DFT results

demicheleite-(I) (BiSI) (space group Pnma) by PBEsol => volume per atom 30.0 Å3/atom; vs experimental value: volume = 29.62 Å³/atom (diffraction)
monoclinic Pb2Nb2O3(SeO3)4 (space group C2/c) by RPBE => volume per atom 17.8 Å3/atom; vs experimental value: volume = 15.45 Å³/atom (293 K, diffraction)
tetragonal PtHg2 (space group P4/mmm) by LDA => length of lattice vector a 4.671 Å, unit-cell edge length c 2.907 Å; vs experimental value: a = 4.68, c = 2.91 Å
rutile MgF2 (space group P42/mnm) by r²SCAN-L => ΔHf -3.68 eV/atom; vs experimental value: formation enthalpy = -1124 kJ/mol (rutile)
LiIn (space group Fd-3m) by PBE+D3 => volume per atom 19.2 Å3/atom; vs experimental value: volume = 19.53 Å³/atom (diffraction)
pyrite-type OsTe2 by r²SCAN0 => ΔHf -0.32 eV/atom
MnAl2O4 spinel (space group Fd-3m) by HSE06 (remark: in its own antiferromagnetic order) => net magnetic moment μ 0.00 μB/atom
tetragonal Cd3P2 by r²SCAN0 => length of lattice vector a 8.760 Å, unit-cell edge length c 12.301 Å; vs experimental value: a = 8.764 Å (tetragonal)
tetragonal BaMn2Sb2 (space group I4/mmm) by B3LYP => calculated minimum vertical gap between the valence and conduction bands 1.75 eV; vs experimental value: band gap = 0.41 eV (tetragonal ThCr2Si2-type, four-probe electrical resistivity)
hexagonal Re2C (space group P63/mmc) by rVV10 => volume per atom 12.0 Å3/atom
tetragonal ZrO2 (space group P42/nmc) by B3LYP => ΔHf -3.73 eV/atom; vs experimental value: ZrO2 (α, monoclinic, P21/c): formation enthalpy = -263.04 kcal/mol (single crystal, 298.15 K)
θ-CuAl2 (space group I4/mcm) by r2SCAN => bulk elastic modulus 115 GPa; vs experimental value: bulk modulus = 113.4 GPa (4.2 K, ultrasonic pulse-echo)
hexagonal Lu5In3 (space group P63/mcm) by PBEsol => ΔHf -0.36 eV/atom
rhombohedral Sc3CrO6 (space group R-3) by PBE (remark: without LO-TO splitting) => highest-frequency Γ mode without LO–TO splitting 660 1/cm
inverse spinel MgFe2O4 (space group Imma) by HSEsol => maximum Gamma-point phonon wavenumber with the LO-TO correction 751 1/cm
trigonal SbI3 by PBEsol => ΔHf -0.33 eV/atom; vs experimental value: formation enthalpy = -100.4 kJ/mol, or -0.2601 eV/atom (298 K)
LBO (LiB3O5) (space group Pna21) by r²SCAN+D3 => length of lattice vector a 8.333 Å, length of lattice vector b 7.325 Å, unit-cell edge length c 5.174 Å; vs experimental value: a = 8.452, b = 7.387, c = 5.202 Å (148 K, diffraction, on the paper's own axes)
monoclinic Sr2YNbO6 (space group P21/c) by r²SCAN0 (remark: of the electrons alone, at long wavelengths) => refractive index 1.96, double refraction 0.00841
alpha-quartz-type GaAsO4 (space group P3121) by B3LYP => calculated minimum vertical gap between the valence and conduction bands 5.56 eV
Heusler Co2TiAl (space group Fm-3m) by r²SCAN+rVV10 => spin contribution to the Co magnetic moment 1.10 Bohr magnetons; vs experimental value: ordered moment = 0.35 μB (for Co)
tetragonal Cu2ZnGeSe4 (space group I-4), structure relaxed at the r²SCAN level by DD-RSH-CAM with spin-orbit coupling => calculated minimum vertical gap between the valence and conduction bands 1.34 eV; vs experimental value: band gap = 1.38 eV (powder, diffuse reflectance)
monoclinic Cu2SnS3 by PET-MAD, harmonic, on a structure that the potential relaxed and DFT didn't (remark: without LO-TO splitting) => highest-frequency Γ mode without LO–TO splitting 350 1/cm
K2ReH9 (space group P-62m) by rVV10 => length of lattice vector a 9.449 Å, unit-cell edge length c 5.470 Å; vs experimental value: a = 9.599, c = 5.549 Å (diffraction)
hexagonal Sc5Ge3 (space group P63/mcm) by BLYP => volume per atom 21.0 Å3/atom
monoclinic CrP4 (space group C2/c) by BEEF-vdW => length of lattice vector a 5.208 Å, length of lattice vector b 10.790 Å, unit-cell edge length c 5.773 Å, crystallographic angle β 110.62 °; vs experimental value: a = 5.191, b = 10.76, c = 5.771 Å (on the paper's own axes)
chrysoberyl (BeAl2O4) by LAK => length of lattice vector a 9.434 Å, length of lattice vector b 5.489 Å, unit-cell edge length c 4.433 Å; vs experimental value: a = 9.415 Å (X-ray diffraction, on the paper's own axes)
Ni3Ti-type ZrPd3 by LDA => ΔHf -0.89 eV/atom; vs experimental value: formation enthalpy = -338 kJ/mol
triclinic LiSrAl3N4 (space group P-1), structure relaxed at the r²SCAN level by an optimally tuned hybrid with spin-orbit coupling => calculated minimum vertical gap between the valence and conduction bands 4.98 eV
skutterudite LaRu4Sb12 by r²SCAN+rVV10 => isotropic shear modulus 57.7 GPa, tensile modulus (isotropic) 147 GPa, effective isotropic Poisson ratio 0.274, elastic stiffness coefficient c11 216 GPa, elastic stiffness coefficient c12 54.4 GPa, elastic stiffness coefficient c13 54.4 GPa; vs experimental value: C11 = 167.6 GPa (single crystal, 77 K, ultrasound)
orthorhombic BiSeI (space group Pnma) by vdW-DF3-opt2 => length of lattice vector a 8.711 Å, length of lattice vector b 4.224 Å, unit-cell edge length c 10.613 Å; vs experimental value: a = 8.697, b = 4.221, c = 10.574 Å (293 K, diffraction, on the paper's own axes)
NdAlGe (space group I41md) by LAK => length of lattice vector a 4.313 Å, unit-cell edge length c 14.765 Å; vs experimental value: a = 4.226, c = 14.604 Å (tetragonal LaPtSi type, 20 K, neutron powder diffraction)
trigonal Cs3Bi2Br9 by vdW-DF3-opt2 => volume per atom 37.6 Å3/atom; vs experimental value: volume = 38.79 Å³/atom (diffraction)